DFT results

| Compound | Space group | Case | Theory | Remark | Result | measured |
|---|---|---|---|---|---|---|
| CoO3Zn | R-3 | uniaxial strain ∥ [0001]: +1% | LDA+U | - | highest spin magnetic moment among all atomic sites 0.590 Bohr magnetons | - |
| Cu2Pt3 | P-3m1 | - | DFT (PBE) | - | near-Fermi-level density of states (DOS, window half-width ≈ 0.2 eV) 1.337 states/eV per atom; direction-averaged ω_p 5.182 eV; unscreened plasma energy in the basal plane 4.957 eV; Drude plasma energy ħω_p along the c axis 5.606 eV; product of resistivity and electron mean free path, averaged over directions 7.807 10⁻¹⁶ Ω m²; basal-plane ρλ 8.503 10⁻¹⁶ Ω m² | - |
| BN | F-43m | - | DFT (PBE) | - | Hill shear modulus 381.6 GPa; aggregate Young's modulus Y (VRH) 852.7 GPa; stiffness matrix element C11 779.5 GPa; stiffness matrix element C12 167.5 GPa; stiffness matrix element C44 442.2 GPa | shear modulus 409 GPa (cubic, isotropic average), Young's modulus 850 GPa (cubic, polycrystal, bulk, 100 nm indent depth, nanoindentation), C11 820 GPa (cubic (c-BN)), C12 190 GPa (cubic (c-BN)), C44 480 GPa |
| Cd3Zn3SSe5 | P3m1 | - | DFT (PBE) | - | orientationally averaged effective hole mass (harmonic average) 0.285 mₑ; Hill shear modulus 19.33 GPa; aggregate Young's modulus Y (VRH) 51.45 GPa; stiffness matrix element C11 75.77 GPa; stiffness matrix element C12 38.62 GPa | - |
| LaO6Pb2Ta | Pmm2 | - | DFT (PBE) | doubtful | orientationally averaged effective hole mass (harmonic average) 1.280 mₑ | - |
| O6PbSc2Zr | R32 | - | MACE-MPA-0 (machine-learned potential) | without LO-TO splitting | top zone-centre optical mode 678 cm^-1 | - |
| AlMnPb | P4/nmm | - | DFT (PBE) | - | volume per atom 19.3 Å^3/atom | - |
| BaF6LiV | P-31c | - | PBE+U | - | highest spin magnetic moment among all atomic sites 1.890 Bohr magnetons | - |
| B4N3P | P-6m2 | - | MACE-MPA-0+D3(BJ) (machine-learned potential) | - | volume per atom 10.0 Å^3/atom | - |
| CuIn2Pd3Sn2 | Pmm2 | - | DFT (PBEsol) | - | ρ 9.626 g cm⁻³; avg. NN distance r_NN 2.733 Å; unit cell dimension a 4.371 Å; b 6.343 Å; c-axis length 5.288 Å; average nearest-neighbor distance at the 12-coordinate In site 3.004 Å | - |
| C2MnNb4S4 | P2/m | uniaxial strain ∥ [100]: +1% | MACE-MPA-0 (machine-learned potential) | - | strain energy 0.885 meV/atom; axial stress under uniaxial loading (tensile positive) 1.878 GPa | - |
| CeOSe | F-43m | in the CeOS lattice | DFT-LDA | - | stiffness matrix element C11 216.0 GPa; stiffness matrix element C12 120.9 GPa; stiffness matrix element C44 -166.1 GPa | - |
| rammelsbergite (As2Ni) | - | - | DFT-LDA | - | near-Fermi-level density of states (DOS, window half-width ≈ 0.2 eV) 0.399 states/eV per atom | - |
| STeW | P-6m2 | - | PBE+D3(BJ) | - | E_form -0.43 eV atom⁻¹ | - |
| CHfN2Zr2 | I4/mmm | - | DFT (PBEsol) | - | volume per atom 12.0 Å^3/atom | - |
| PbCl2 | - | sheet, on the lattice of PbBr2 | DFT (PBE) | without LO-TO splitting | top zone-centre optical mode 166 cm^-1 | - |